Simulation summary

| compound | symmetry | system | method | average volume per atom [Å3/atom] | experimental value |
|---|---|---|---|---|---|
| Ni2Ru3Mo | #38 | [100] axis strained uniaxially by -2% | rev-vdW-DF2 | 13.0 | - |
| Hg3PbTe4 | #215 | - | DFT (PBEsol) | 37.4 | - |
| Sn3CdO4 | #107 | under 4 GPa pressure | HSE06+D3 | 15.5 | - |
| C6H8N2O2 | #14 | (010) in-plane biaxial strain of +1% | PET-OMAD-S+D3(BJ) (machine-learned potential) | 8.4 | unstrained C6H8N2O2 (P21/c): volume = 8.64 Å³/atom (173 K, diffraction) |
| Cu4Ag3Rh | #10 | (001) in-plane biaxial strain of +2.4% | PET-OMAD-S (machine-learned potential) | 14.1 | - |
| Cu6Ni | #166 | - | GFN1-xTB (tight binding) | 13.7 | - |
| In2Hf3 | #166 | - | SevenNet-0 (machine-learned potential) | 22.0 | - |
| Mn5C2 | C2/c | - | r2SCAN meta-GGA | 8.8 | volume = 9.66 Å³/atom (298 K, diffraction) |
| AlNiLa | #189 | - | vdW-DF2 | 22.0 | - |
| MoWSSe2Te | #156 | (0001) in-plane biaxial strain of +1% | rev-vdW-DF2 | 21.3 | - |
| Cr3S4 | #148 | - | r2SCAN meta-GGA | 16.1 | Cr3S4 (C2/m): volume = 15.71 Å³/atom (diffraction) |
| Al2Pd | #225 | - | HSEsol | 16.8 | - |
| Cu2Pd6B | #225 | - | WC | 13.6 | - |
| WAs | I41md | - | rMS-RPBEl | 16.1 | - |
| Ca2RuNbO6 | C2/m | - | r2SCAN meta-GGA | 11.9 | - |
| Al5N3PAs | #44 | - | HSE06 hybrid DFT | 14.0 | - |
| Rh3W | #194 | - | DFT-LDA | 13.6 | volume = 14.00 Å³/atom (diffraction) |
| Cu3IrIn8 | Pm-3m | - | optB86b-vdW | 21.3 | - |
| Ag5Pt3 | #65 | - | PET-MAD-S 1.6 (machine-learned potential) | 16.4 | - |
| Ga2Al3P5 | Cm | +0.75% uniaxial strain along [100] | rSCAN | 20.6 | - |
| BiGaCdTe | #160 | - | optB88-vdW | 35.1 | - |
| In2CuNiRh | #156 | under 3 GPa pressure | DFT (PBEsol) | 16.0 | - |
| InZnEu | #44 | (001) in-plane biaxial strain of -0.8% | SevenNet-0 (machine-learned potential) | 25.5 | - |
| TaAl2N3O | #71 | - | BEEF-vdW | 12.4 | - |